formula	symmetry	case	functional	remark	highest Γ-point phonon frequency [cm-1]	expt.
BaAgSi	P63/mmc	-	PET-OMat-S (machine-learned potential)	without LO-TO splitting	232	-
CdY2Ag	P4/mmm, #123	-	PET-MAD-S 1.6 (machine-learned potential)	without LO-TO splitting	156	-
Co3Si	P63/mmc	+3% biaxial strain in the (10-10) plane, other dimensions held	GGA-PBEsol	without LO-TO splitting	328	-
chalcopyrite ZnGeAs2	-	+1.2% biaxial strain parallel to (110)	PET-OMat-S (machine-learned potential)	without LO-TO splitting	254	unstrained ZnGeAs2 (I-42d): highest zone-centre phonon = 276 cm⁻¹ (room-temperature micro-Raman)
Mn2AlSi2	P-3m1, #164	-	r²SCAN	not the ground state; without LO-TO splitting	457	-
LiNb3O8	Cm	at 2 GPa	r²SCAN	without LO-TO splitting	974	-
YAlF6	Fm-3m	+1.5% biaxial strain in the (001) plane	BLYP	without LO-TO splitting	601	-
kagome FeGe	-	-1.2% [1-100] uniaxial strain	r²SCAN	without LO-TO splitting	309	unstrained FeGe (cubic B20, P213): highest zone-centre phonon = 290 cm⁻¹ (single crystal, far-infrared reflectivity)
La2InTe	P4/mmm	-	HSE	without LO-TO splitting	138	-
WPd2	Immm, #71	-	EAM (force field)	without LO-TO splitting	166	-
SnHfTa2S8	P2/m, #10	-	r2SCAN+D3(BJ)	without LO-TO splitting	359	-
CaO	P63/mmc, #194	-	PET-OMat-S (machine-learned potential)	without LO-TO splitting	509	CaO (Fm-3m): highest zone-centre phonon = 295 cm⁻¹ (infrared dielectric response)
AlB2-type YSi2	-	[0001] axis strained by +1.6%, remaining dimensions unchanged	LDA	without LO-TO splitting	424	-
In4Bi	P-3m1, #164	-1.6% [1-100] uniaxial strain	GGA-PBEsol	without LO-TO splitting	117	-
TaVN	P-3m1, #164	-	GGA-PBEsol	without LO-TO splitting	618	-
Pb4SnTe5	R-3m, #166	-2% biaxial strain parallel to (0001)	GGA-PBEsol	without LO-TO splitting	133	-
La2Au3Ga	Pmm2	-	GGA-PBEsol	without LO-TO splitting	198	-
MgPbSn2Te4	P2/m	-	GGA-PBEsol	without LO-TO splitting	166	-
ScBiS2	C2/c, #15	-	HSE	without LO-TO splitting	360	-
Mg2ZnAl	P63/mmc, #194	-	PET-OMat-S (machine-learned potential)	without LO-TO splitting	279	-
CaOsO4	I41/a, #88	-	r²SCAN	without LO-TO splitting	866	-
CaZrSb	P4/nmm, #129	-	PET-OMat-S (machine-learned potential)	without LO-TO splitting	221	-
Ta2NiAu	P4mm, #99	-	SevenNet-0 (machine-learned potential)	doubtful: it relaxed to a cell whose proportions differ from the given one's by over 8%; without LO-TO splitting	184	-
BiSeCl	P63mc, #186	-	PET-OMAD-S+D3(BJ) (machine-learned potential)	without LO-TO splitting	217	-
Ba4Cd	I4/m, #87	-	r²SCAN	without LO-TO splitting	86	-
Cu2C	Fm-3m, #225	-	r²SCAN	without LO-TO splitting	345	-
BaGe2Te3	P-3m1	-	HSE	without LO-TO splitting	160	-
Mg2HgZnTe4	R3m	-	PET-MAD-S 1.6 (machine-learned potential)	without LO-TO splitting	287	-
Pd4AuCu	P4/mmm, #123	-	PET-MAD-S 1.6 (machine-learned potential)	without LO-TO splitting	225	-
Rb2LiRhBr6	P-3m1, #164	+2% [11-20] uniaxial strain	r²SCAN	without LO-TO splitting	287	-
InGaZnO4	R3m	-4.5% uniaxial strain along [11-20], other dimensions held	r²SCAN	without LO-TO splitting	682	-
antiperovskite Ca3SnO	Pm-3m	-	GGA-PBEsol	without LO-TO splitting	297	-